Computed values

Crystal & Space group & Case & Method & Result & measured \\
\hline
GaAlN2 & P3m1 & -0.75% uniaxial strain along [0001] & DFT-PBE & directional harmonic mean hole mass ⟨1/mh*⟩⁻¹ 0.742 mₑ; strain energy 0.678 meV/atom; uniaxial stress (+ tensile, − compressive) -2.479 GPa & - \\
monoclinic ordered W0.25Mo0.75N & No. 10 & under biaxial strain of +1.2% in the (010) plane & DFT-PBEsol & atomic volume 10.0 A^3/atom & - \\
cubic nickel monoaluminide & No. 221 & lattice fixed to that of PdAl & DFT-PBEsol & B0 68 GPa & unstrained NiAl (Pm-3m): bulk modulus 158 GPa \\
triclinic Pb2VO2F5 & No. 2 & - & DFT (r2SCAN) & calculated band gap on the k-point mesh, which may exceed the true gap (0 if below 0.1 eV) 2.56 eV & - \\
MgLa2TiO6 & P21/c & at 3 GPa & DFT-PBE & maximum first-shell bond length around oxygen 2.081 angstrom; ΔV/V0 -2.000 % & - \\
monoclinic ordered PbGe0.5Si2.5 & No. 8 & - & PET-MAD-S 1.6 (machine-learned potential) & Hill shear modulus 34.07 GPa; Young's modulus (Voigt–Reuss–Hill average) 87.17 GPa & - \\
In4PAs2Sb & Pmm2 & -2.4% biaxial strain in the (001) plane & DFT-PBEsol & maximum first-shell bond length around indium 2.779 angstrom; out-of-plane strain ε⊥ for the (001) orientation 2.630 % & - \\
calcite-type iron carbonate & - & -3% strain applied along the [1-100] axis & DFT (r2SCAN) & N(E) within ~0.2 eV of EF 0.820 states/eV per atom; DOS spin polarization near EF -100 %; max. atomic spin moment ms 3.673 Bohr magnetons; strain energy 4.457 meV/atom; uniaxial stress (+ tensile, − compressive) -4.730 GPa & unstrained FeCO3 (calcite type, R-3c): ordered moment 5 μB (for Fe, neutron diffraction) \\
monoclinic InGa3Sb3As & No. 8 & - & DFT (LDA) & B0 56 GPa & - \\
cubic Li2Ca & No. 227 & - & MACE-MPA-0 (machine-learned potential) & enthalpy of formation -0.01 eV atom⁻¹ & Li2Ca (P63/mmc): formation enthalpy -8.099 kJ/mol (solution calorimetry in liquid Al) \\
monoclinic ordered Mg0.25Zn0.75O & No. 8 & - & DFT (r2SCAN) & relative energy E_rel (reference: Pc ordering) -0.261 meV/atom & - \\
tetragonal OsTcO6 & No. 123 & - & PET-OMat-S (machine-learned potential) & atomic volume 13.3 A^3/atom & - \\